PBEsol gives ordered Al2.5Ga0.5P0.5Sb1.5Bi in Cm a formation enthalpy of -0.1 eV atom⁻¹.
r²SCAN predicts that molybdenum tantalum vanadium carbide (Mo2TaV3C4) in P-3m1 has a mean density of states in a window of roughly ±0.2 eV centred on E_F of 0.526 states/eV per atom.
HSE06 predicts that magnesium lead tin sulfide (MgPb2SnS4) in C2/m has a calculated electronic band gap of 0.8 eV.
rev-vdW-DF2 gives gallium dibromide (GaBr2) in C2/m a threshold energy for strong absorption (10 per micrometer) of 2.646 eV, a reflectivity R(λ = 589 nm) of 18.28 %, a n(589 nm) of 2.494, an imaginary part of the refractive index at 589 nm of 0.017, a n(193 nm) of 1.819 and an imaginary part of the refractive index at 193 nm of 1.043.
r²SCAN predicts that intermetallic NbNi in P4/mmm (keeping the NbPd lattice) has a mean density of states in a window of roughly ±0.2 eV centred on E_F of 0.914 states/eV per atom, a Fermi velocity averaged over the Fermi surface of 4.192 10⁵ m/s, a spin polarization around the Fermi energy of -4.45 % and a largest local magnetic moment (spin contribution) of 0.268 μB.
r²SCAN gives Hf6Al2PN in C2/m an avg. 1NN shell distance (Hf site) of 2.344 Å.
r²SCAN predicts that KNiO6I in P312 (+2.4% uniaxial strain along [0001]) (remark: doubtful: two programs disagree under PBEsol) has a reflectivity R(λ = 589 nm) of 30.38 %, an imaginary part of the refractive index at 589 nm of 0.998 and a n(193 nm) of 1.222.
optB88-vdW gives Hg4PbSeTe4 in Imm2 an average electron effective mass of 0.34 mₑ.
PBEsol gives ordered K1.5Na0.5AuSb in Pm (remark: without LO-TO splitting) an ω_max(Γ) of 187 cm-1.
PET-OMat-S (machine-learned potential) gives indium gallium phosphide (In5GaP6) in P3m1 a formation enthalpy of -0.2 eV atom⁻¹.
rVV10 gives AgSb2F12 in P-1 (-0.8% biaxial strain in the (001) plane) a strain energy per atom of 0.227 meV per atom and an average in-plane stress (tensile positive) of -0.274 GPa.
r²SCAN gives SrBiFeNbO6 in R3 (-2.25% biaxial strain in the (0001) plane) an atomic volume of 13 A^3/atom.
PBEsol predicts that intermetallic TiMn4In in F-43m has a mean density of states in a window of roughly ±0.2 eV centred on E_F of 1.312 states/eV per atom, a spin polarization around the Fermi energy of 37.73 %, a shear modulus (VRH average) of 49.18 GPa, a modulus of elasticity (Hill average) of 136.6 GPa, a second-order elastic constant C11 of 291.7 GPa and a second-order elastic constant C12 of 162.3 GPa.
LDA predicts that intermetallic CuAuNiSn2 in P3m1 (keeping the CuAuAgSn2 lattice) has a mean density of states in a window of roughly ±0.2 eV centred on E_F of 0.384 states/eV per atom.
SevenNet-l3i5+D3(BJ) (machine-learned potential) predicts that ordered InSb0.5As0.5 in P-4m2 (ε_[110] = -1%, uniaxial) has an atomic volume of 32 A^3/atom.
HSE06 gives MgSbS2I in C2/m (on the lattice of MgSbSe2I) a calculated electronic band gap of 1.8 eV.
HSE06 predicts that bismuth iridium fluoride (BiIrF6) in R-3 has a calculated electronic band gap of 3.5 eV.
r²SCAN gives hafnium aluminum carbide (Hf2AlC) in P63/mmc (keeping the Ta2AlC lattice) a bulk modulus B_0 of 248 GPa.
r2SCAN+rVV10 predicts that C3GePb8 in P3m1 has a calculated electronic band gap of 0.0 eV.
HSEsol gives cerium ruthenium aluminum carbide (Ce2Ru2Al2C) in C2/m (ε_[100] = -0.5%, uniaxial) a magnetization M of 0.3 μ_B/atom.
PBEsol predicts that intermetallic TiAgPtAl in I-4m2 has a formation enthalpy of -0.6 eV atom⁻¹.
optB86b-vdW+SOC predicts that iron germanide (Fe3Ge) in Pm-3m (uud state) has a mean density of states in a window of roughly ±0.2 eV centred on E_F of 1.674 states/eV per atom, a largest local magnetic moment (spin contribution) of 1.717 μB, a largest orbital moment magnitude on any atom of 0.067 μB and a relative energy ΔE (FM start = 0) of 189.7 meV per Fe atom. Experimentally, Fe3Ge (Pm-3m) has an ordered moment of 2.2 μB (for Fe, by magnetisation measurements).
WC predicts that Ni3B2 in P4/mbm (at 6 GPa) has a calculated electronic band gap of 0.0 eV.
r²SCAN predicts that intermetallic Cu2In3Bi in Fmm2 has a formation enthalpy of 0.1 eV atom⁻¹.